PET-MAD-S 1.6 (machine-learned potential) predicts that FrKTiCl₆ (space group F4̄3m) has an E_f of -2.14 eV per atom.
DFT-PBEsol gives NaGaPbO₄ (space group I4̄) a conduction-band effective mass of 0.41 m_0.
MACE-MPA-0+D3(BJ) (machine-learned potential) predicts that Sb2SiO5 (space group Cmc21) has a cell volume per atom of 13.7 Å3/atom.
LAK gives MgRh2NiC (space group P4/mmm) (remark: doubtful: it includes the strain energy of another functional's geometry) an E_f of -0.23 eV per atom.
DFT-HSE06 predicts that NaBeP (space group P4/nmm) has a lowest Γ-point phonon frequency excluding acoustic modes (imaginary reported as negative) of 154.6 1/cm.
PET-OMat-S+D3(BJ) (machine-learned potential) gives ScSbO₄ (space group Cmmm) a lowest Γ-point phonon frequency excluding acoustic modes (imaginary reported as negative) of 55.26 1/cm, a lattice thermal conductivity at 300 K, averaged over x, y and z of 29.00 W/(m K) and a Tr(κL)/3 at 300 K with zero isotopic mass variance of 29.16 W/(m K).
DFT-r2SCAN gives CaZn₃SeTe₃ (space group R3m) (-1.6% biaxial strain in the (0001) plane) a lattice parameter a of 4.312 Å, a cell length c of 44.16 Å, a theoretical density of 4.888 g/cc, an average nearest-neighbour interatomic distance of 2.612 Å, a shortest Zn–neighbor distance in the first coordination shell of 2.460 Å and a longest Zn–neighbour distance in the first coordination sphere of 2.657 Å.
DFT-PBEsol gives Y₂Ni₂Te (space group P6̄m2) a lowest Γ-point phonon frequency excluding acoustic modes (imaginary reported as negative) of 86.38 1/cm, a phonon-limited basal-plane resistivity at 300 K of 69.63 micro-ohm cm, a ρph(300 K) along c of 180.0 micro-ohm cm, a λe-ph of 0.641 and a mean free path le of conduction electrons at 300 K of 1.952 nm.
PBEsol+D3(BJ) gives Mg₂CdZnS₄ (space group R3m) a conduction-band effective mass of 0.27 m_0.
DFT-r2SCAN gives BaCu2AsP (space group I4mm) (on the lattice of BaRh2AsP) an out-of-plane (c-axis) ρλ product of 24.16 10⁻¹⁶ Ω m².
PET-OMat-S (machine-learned potential) gives MnAlSn (space group Pnma) (-0.8% biaxial strain in the (001) plane) (remark: without LO-TO splitting) a highest optical phonon frequency at Γ of 347 1/cm.
r2SCAN+D3(BJ)-ATM gives ScGaO₃ (space group R32) a lowest Γ-point phonon frequency excluding acoustic modes (imaginary reported as negative) of 177.3 1/cm, a mean clamped-ion dielectric constant of 4.247, a direction-averaged n(0) of 2.061 and a birefringence (ne − no) of -0.066.
DFT-PBEsol predicts that InSn2Sb (space group R3m) has a density of states within about 0.2 eV of the Fermi energy of 0.531 states/eV per atom, a ⟨vF⟩ of 9.203 10⁵ m/s, an intraband plasma frequency ωp (isotropic average) of 7.310 eV, an ab-plane unscreened plasma frequency of 6.610 eV, an unscreened plasma frequency along c of 8.539 eV and a mean ρ0 × λ over crystal directions of 10.54 10⁻¹⁶ Ω m².
DFT-PBEsol predicts that NiAlGe (space group F4̄3m) (at 8 GPa) has a density of states within about 0.2 eV of the Fermi energy of 0.323 states/eV per atom and a ⟨vF⟩ of 9.257 10⁵ m/s.
DFT (LDA) gives ZnHfN₂ (space group I4̄2d) an elastic Debye temperature θD of 330.8 K.
r2SCAN+D3(BJ) gives indium antimonide (InSb) (space group P4/nmm) (remark: doubtful) a ⟨vF⟩ of 5.408 10⁵ m/s.
DFT-HSE06 gives rhombohedral silver fulminate (AgNCO) (at 8 GPa) a theoretical energy gap of 4.34 eV.
PET-OMAD-S (machine-learned potential) predicts that Ba₂Mn₂FeCoP₄ (space group C222) (at 6 GPa) has a lowest Γ-point phonon frequency excluding acoustic modes (imaginary reported as negative) of 110.9 1/cm.
HSE12s gives Ga₄PSb₃ (space group P4̄m2) a theoretical energy gap of 0.84 eV.
PBEsol+D3(BJ) gives TeO3 (space group R-3c) (remark: without LO-TO splitting) a highest optical phonon frequency at Γ of 808 1/cm.
AM05 gives lithium perrhenate (LiReO₄) (space group I4̄) a theoretical minimum direct band gap of 4.487 eV.
HSE12s predicts that orthorhombic chromium monoboride has a density of states within about 0.2 eV of the Fermi energy of 0.421 states/eV per atom and a ⟨vF⟩ of 4.938 10⁵ m/s.
r2SCAN+SOC gives PtAu₅ (space group Cmmm) (-1.2% biaxial strain in the (100) plane) a cell volume per atom of 16.9 Å3/atom.
rVV10 predicts that TiSnTaS₆ (space group P3m1) has a density of states within about 0.2 eV of the Fermi energy of 0.343 states/eV per atom, an arithmetic mean of the Voigt and Reuss shear moduli of 25.30 GPa, an E_VRH of 63.33 GPa, an elastic constant C11 of 137.4 GPa, an elastic constant C12 of 34.20 GPa and an elastic constant C13 of 14.10 GPa.
r2SCAN+D3(BJ) predicts that selenium dioxide (SeO₂) (space group Pmc2₁) (+1% uniaxial strain along [010]) (remark: without LO-TO splitting) has a highest optical phonon frequency at Γ of 932 1/cm.
DD-r2SCANH+SOC predicts that K₃Ag₃Bi₂ (space group R3̄m) has a theoretical minimum direct band gap of 1.457 eV.
SG4 gives VCr₂ (space group Fd3̄m) a density of states within about 0.2 eV of the Fermi energy of 1.354 states/eV per atom.
DFT-HSE06 predicts that Ga₂Al₂P₃As (space group P3m1) has a lowest Γ-point phonon frequency excluding acoustic modes (imaginary reported as negative) of 59.50 1/cm.
Experiment gives CdTl2SiSe4 (I-42m) a = 8.02, c = 6.646 Å (polycrystal, powder X-ray diffraction). DFT-HSE06 gives CdTl2SiSe4 (space group I-42m) a theoretical density of 6.435 g/cc, an average nearest-neighbour interatomic distance of 2.612 Å, a lattice parameter a of 8.144 Å, a cell length c of 6.731 Å and a mean distance between the cadmium site and the 4 closest atoms of 2.687 Å.
B1WC predicts that NdSeF (space group Cmme) (on the lattice of NdTeF) has a maximum local spin moment of 2.868 μ_B.
DFT-PBEsol predicts that β-LiRhO₂ has a lowest Γ-point phonon frequency excluding acoustic modes (imaginary reported as negative) of 134.6 1/cm.
DFT-r2SCAN predicts that Ni₅Ag (space group P4/mmm) has a theoretical density of 9.521 g/cc, an average nearest-neighbour interatomic distance of 2.453 Å, a lattice parameter a of 2.563 Å, a cell length c of 10.66 Å and a mean distance between the nickel site and the 12 closest atoms of 2.522 Å.